Simulation summary

Within PBEsol, MgCdTe2 in No. 156 (remark: doubtful) is found to have a static dielectric constant of 9.
Hg3Zn3S5Se in P3m1 was studied in PBEsol, where its volume equals 23 Å³/atom.
A 2D sheet of NiMgCl4 was studied in HSE06, where its largest spin moment on one atom equals 1.671 μB.
Within PBE+rVV10L, Zn2NI in No. 156 (remark: without LO-TO splitting) is found to have a highest zone-center phonon frequency of 574 cm-1.
Within PBE, Ta2LiCsO6 in No. 160 is found to have a volume of 14 Å³/atom.
CoSe in No. 194 (P = 6 GPa) was studied in PBEsol, where its lowest optical phonon at the zone centre (negative if imaginary) equals 113.8 cm⁻¹.
AlCoMnNb in No. 216 was studied in LDA (remark: without LO-TO splitting), where its highest zone-center phonon frequency equals 345 cm-1.
Within BLYP, B3 ZnO ((111) plane strained biaxially by +3%) is found to have a lowest optical phonon at the zone centre (negative if imaginary) of 308.0 cm⁻¹.
Within PET-OMat-S (machine-learned potential), Ge3Si3N8 in No. 174 is found to have a formation energy of -0.6 eV/atom.
Ti2AlLiO6 in No. 25 (P = 6 GPa) was studied in rigid-ion Morse (force field) (remark: doubtful: it relaxed to a cell whose proportions differ from the given one's by over 8%), where its volume equals 10 Å³/atom.
Zn2VSc in No. 123 was studied in PBEsol, where its net magnetic moment equals 0.4 μB/atom.
Sn2SbVO6 in No. 25 (lattice parameters set to Sn2SbNbO6 values) was studied in HSE06, where its largest spin moment on one atom equals 0.687 μB.
Sn5SSe9 in No. 156 was studied in PBE+D3(BJ), where its lattice constant a equals 3.824 Å, its lattice constant c equals 29.92 Å, its density equals 5.856 g/cm³ and its mean distance to the nearest neighbour equals 2.713 Å.
SnIn5Li6 in No. 156 was studied in SevenNet-0 (machine-learned potential), where its elastic constant C11 equals 41.59 GPa, its elastic constant C12 equals 30.61 GPa, its elastic constant C13 equals 26.86 GPa, its elastic constant C33 equals 48.24 GPa and its elastic constant C44 equals 1.53 GPa.
MoWTaP3 in No. 8 was studied in LDA, where its density of states within about 0.2 eV of the Fermi level equals 0.504 states/eV per atom.
B1 LiBr was studied in SCAN, where its volume equals 21 Å³/atom. In the lab, it shows a volume of 20.81 Å³/atom (diffraction).
Within PET-OMat-S (machine-learned potential), ZnCdTe2 in No. 160 (ε_biax = +2% in the (0001) plane, all other strains zero) (remark: without LO-TO splitting) is found to have a highest zone-center phonon frequency of 156 cm-1.
MoSSe in No. 187 was studied in PBE+D3(BJ), where its calculated band gap equals 0.7 eV. When MoSSe (P3m1) is measured, the optical gap is 1.68 eV (film, 1 layer, photoluminescence).
Within PBEsol, TaHf4C5 in No. 139 is found to have a volume of 12 Å³/atom.
Ge2BiSb3Te8 in No. 6 ((001) plane strained biaxially by -2%) was studied in rev-vdW-DF2, where its lattice constant a equals 7.308 Å, its lattice constant b equals 4.208 Å, its lattice constant c equals 14.34 Å, its density equals 6.650 g/cm³, its mean distance to the nearest neighbour equals 2.962 Å and its shortest distance from Ge to its first shell of neighbours equals 2.815 Å.
Li2NaF3 in No. 71 was studied in PBEsol, where its formation energy equals -2.8 eV/atom.
Within r²SCAN+D3(BJ), Zr4Se5S3 in Cm is found to have a density of 4.852 g/cm³, a mean distance to the nearest neighbour of 2.595 Å, a lattice constant a of 12.61 Å, a lattice constant b of 7.283 Å, a lattice constant c of 7.658 Å and a β of the conventional cell of 123.6 °.
WC-type NbN was studied in PBE, where its formation energy equals -1.2 eV/atom. Measurements on NbN (phase not stated) find a formation enthalpy of -237.7 kJ/mol, or -1.232 eV/atom (298 K).
Within r2SCAN, Ti2NbCo8Cu in Pmm2 is found to have a density of states within about 0.4 eV of the Fermi level of 1.279 states/eV per atom.